1. CaZn2Al2Se6 in P1: r2SCAN hole mass (harmonic mean over directions) 1.143 m_e
2. Cu2SnTe3 in Imm2, -0.8% biaxial strain in the (001) plane: HSE12s energy relative to the unstrained cell 0.734 meV/atom, mean in-plane stress, positive in tension -0.505 GPa
3. RhAgRb2H6 in #164, -3% (0001) biaxial strain: r2SCAN (remark: without LO-TO splitting) top optical phonon 1841 cm-1
4. TeP2O6F2 in P-3, -0.5% biaxial strain in the (0001) plane: r2SCAN+D3(BJ) energy relative to the unstrained cell 0.111 meV/atom, mean in-plane stress, positive in tension -0.251 GPa
5. ZnHgCd2Se3S in #25, +1.2% (001) biaxial strain: Stillinger-Weber (force field) volume 26 Å³/atom
6. MoBa3O6 in #12, +2% (010) biaxial strain: r2SCAN+D3(BJ) volume 17 Å³/atom
7. Pt2Se3Te in #156: LDA (VWN) calculated band gap 0.0 eV
8. RbCsTeF6 in #143, +0.5% (0001) biaxial strain: r2SCAN+SOC energy relative to the unstrained cell 0.123 meV/atom, mean in-plane stress, positive in tension 0.211 GPa
9. Mg3BN3 in #123, +1% (001) biaxial strain: r2SCAN strain normal to the (001) plane -0.351 %
10. RaSr2Se3 in P-3m1, +2% biaxial strain in the (11-20) plane: PET-MAD-S 1.6 (machine-learned potential) volume 35 Å³/atom
11. Sr2SnI6 in C2/m: r2SCAN+D3(BJ) lowest optical phonon at the zone centre (negative if imaginary) 19.55 cm⁻¹
12. TiNbCN in R-3m: AM05 density of states within about 0.2 eV of the Fermi level 0.353 states/eV per atom
13. NbMo in Imma: r2SCAN energy of formation -0.1 eV/atom
14. PbPdCl6 in #166: GW (G0W0@r2SCAN) calculated band gap 2.6 eV
15. TiNb2AlC3 in R3m: OFR2 density of states within about 0.2 eV of the Fermi level 0.639 states/eV per atom
16. TaTi2C3 in P-6m2: HSE06 (remark: doubtful: it includes the strain energy of another functional's geometry) energy of formation -0.3 eV/atom
17. Sr2AlNbO6 in Fm-3m, +1.6% uniaxial strain along [110], other dimensions held: r2SCAN energy relative to the unstrained cell 3.171 meV/atom, uniaxial stress, positive in tension 5.287 GPa
18. Zn2Sn2S3Se in #156: PET-OMat-S (machine-learned potential) volume 28 Å³/atom
19. Fe4AsP in #74: PBEsol (remark: not the ground state; doubtful: it relaxed to a cell whose proportions differ from the given one's by over 8%) energy of formation -0.3 eV/atom
20. Ga5InSb6 in #157: LAK (remark: doubtful: it includes the strain energy of another functional's geometry) energy of formation -0.3 eV/atom
21. wolframite-type WNiO4, -2% (001) biaxial strain: PBEsol+SOC (remark: not the ground state) largest spin moment on one atom 1.525 μB, largest orbital moment on one atom, in size 0.158 μB; vs observed: WNiO4 (P2/c): ordered moment = 2.25 μB (for Ni, by neutron diffraction, on a single crystal)
22. LaIrZn in P-6m2, +2.4% uniaxial strain along [1-100]: r2SCAN+SOC volume 22 Å³/atom
23. Al2Cu2S2TeSe in #1: r2SCAN density 4.426 g/cm³, mean distance to the nearest neighbour 2.338 Å, lattice constant a 5.553 Å, lattice constant b 5.559 Å, lattice constant c 6.702 Å, mean distance from Te to its 4 nearest neighbours 2.575 Å
24. Cu3TaSe4 in P-43m: HSE12s calculated band gap 1.3 eV; vs observed: band gap = 2.43 eV (powder, optical absorption)